Computed values

With HSE12s, we obtain for CuBO2 (C2/m) (remark: without LO-TO splitting) a highest Γ-point phonon frequency of 1296 1/cm.
With r2SCAN+rVV10, we obtain for MoSSe (Pmn2₁, orthorhombic) (remark: without LO-TO splitting) a highest Γ-point phonon frequency of 454 1/cm. Experiment gives MoSSe (Janus 2H-type monolayer, P3m1) a highest zone-centre phonon of 444 cm⁻¹ (monolayer, 10 K, Raman).
Calculations on Ni₂CuGa (P4/mmm, tetragonal) (on the lattice of Pt2CuGa) with GGA-PBEsol (remark: without LO-TO splitting) yield a highest Γ-point phonon frequency of 162 1/cm.
With GGA-PBEsol, we obtain for B₇AlN₄P₄ (P3m1, trigonal) (remark: without LO-TO splitting) a highest Γ-point phonon frequency of 1121 1/cm.
Calculations on Zr₄CoPd (P4/mmm, tetragonal) with r²SCAN (remark: doubtful; without LO-TO splitting) yield a highest Γ-point phonon frequency of 225 1/cm.
Calculations on ZrNi6P4 (P-6m2) with GGA-PBEsol (remark: without LO-TO splitting) yield a highest Γ-point phonon frequency of 419 1/cm.
With PET-MAD-S 1.6 (machine-learned potential), we obtain for Sn₄SSeTe₂ (Pmm2, orthorhombic) (remark: without LO-TO splitting) a highest Γ-point phonon frequency of 183 1/cm.
Calculations on zirconium orthogermanate (ZrGeO₄) (I4₁/a, tetragonal) (-0.75% biaxial strain in the (001) plane) with HSE (remark: without LO-TO splitting) yield a highest Γ-point phonon frequency of 819 1/cm. In the lab, unstrained ZrGeO4 (I41/a) shows a highest zone-centre phonon of 802 cm⁻¹ (powder, Raman spectroscopy).
Calculations on Ga₅AlP₅As (P3m1, trigonal) with GGA-PBEsol (remark: without LO-TO splitting) yield a highest Γ-point phonon frequency of 443 1/cm.
Calculations on ordered CdSe₀.₂Te₀.₈ (R3m, rhombohedral) with GGA-PBEsol (remark: without LO-TO splitting) yield a highest Γ-point phonon frequency of 182 1/cm.
Calculations on Cs2GeF2Cl4 (I4/mmm) (+1% biaxial strain in the (001) plane) with r²SCAN (remark: without LO-TO splitting) yield a highest Γ-point phonon frequency of 600 1/cm.
With HSEsol, we obtain for Nb₅Ru (P4/mmm, tetragonal) (remark: without LO-TO splitting) a highest Γ-point phonon frequency of 262 1/cm.